- β-quartz GeO2 in P6222: HSE06@PBE theoretical E_g^dir 5.199 eV; vs experimental value: GeO2 (rutile, P42/mnm): band gap = 4.6 eV (single crystal, spectroscopic ellipsometry)
- CuAu-ordered GaAs0.5P0.5: GW (G0W0@PBE) theoretical E_g^dir 1.285 eV; vs experimental value: GaAs0.5P0.5 (alloy, F-43m): smallest direct gap = 2.04 eV (polycrystal, 1e+17 carriers per cm³, 300 K, electroreflectance)
- ordered Ge0.125Si0.875 in Cmm2, at 3 GPa: hybrid DFT (HSE06) theoretical E_g^dir 0.903 eV
- ordered K0.5Li0.5AuS in Amm2, +1.6% biaxial strain in the (001) plane, other dimensions held: PBE+D3(BJ) theoretical E_g^dir 2.156 eV
- HfPtS2Se2 in Pm, +3% shear strain between [010] and [100]: HSE06@PBE theoretical E_g^dir 1.394 eV
- MgZn3Se4 in P3m1, on the lattice of MgZn3S4: HSE06@PBE theoretical E_g^dir 3.023 eV
- m-HfO2, +2% biaxial strain in the (001) plane: HSE06@PBE theoretical E_g^dir 5.839 eV; vs experimental value: unstrained HfO2 (monoclinic, P21/c): smallest direct gap = 5.61 eV (powder, 300 K, diffuse reflectance)
- LaSb2AlO6 in R3, at 7.5 GPa: HSE06@PBE theoretical E_g^dir 3.721 eV
- HgZnSnS4 in I-4, -4.5% uniaxial strain along [110], other dimensions held: HSE06@PBE theoretical E_g^dir 2.056 eV
- alpha-HGaO2 in Pnma: hybrid DFT (HSE06) theoretical E_g^dir 5.054 eV; vs experimental value: HGaO2 (Pnma): band gap = 5.27 eV (film)
- ordered Si0.5Ge0.5O2 in F-43m: GW (G0W0@PBE) theoretical E_g^dir 7.846 eV
- AgInAsCl in R3m: RPBE theoretical E_g^dir 0.468 eV
- Ga2TeSe in P3m1: HSE06@PBE theoretical E_g^dir 0.621 eV; vs experimental value: GaTe0.5Se0.5 (alloy, monoclinic, C2/m): band gap = 1.8 eV (nanostructure, photoluminescence)
- MgCdZnTe3 in P3m1, +1% biaxial strain in the (0001) plane: HSE06@PBE theoretical E_g^dir 1.653 eV
- La2YLuO6 in P3m1: HSE06@PBE theoretical E_g^dir 6.104 eV
- CdZnSeTe in Pmm2, +1% biaxial strain in the (001) plane: HSE06@PBE theoretical E_g^dir 1.529 eV
- ordered W0.75Mo0.25S2 in P-6m2, -1.5% biaxial strain in the (0001) plane: DFT (r2SCAN) theoretical E_g^dir 1.859 eV; vs experimental value: W0.75Mo0.25S2 (alloy, P63/mmc): optical gap = 1.9 eV (1 layer, reflectance contrast at room temperature)
- BaSr2Sn3O9 in P4/mmm, +0.8% uniaxial strain along [110]: DFT (PBEsol) theoretical E_g^dir 1.782 eV
- Al2PAs in R3m: PBE+D3(BJ) theoretical E_g^dir 2.230 eV
- GeSe, sheet: DFT (LDA) theoretical E_g^dir 0.901 eV
- Na3ScF2Cl4 in I4/mmm, on the lattice of Na3ScF2Br4: MS2 theoretical E_g^dir 4.722 eV
- TaO2F in P4/mmm: GW (G0W0@PBE) theoretical E_g^dir 4.216 eV; vs experimental value: TaO2F (Pm-3m): optical gap = 4.1 eV (powder, diffuse reflectance)
- LuTaO4 in Pc: PBE0@PBE theoretical E_g^dir 6.323 eV
- ordered Sn0.5Ge0.5Se in Pmc21: rev-vdW-DF2 theoretical E_g^dir 0.875 eV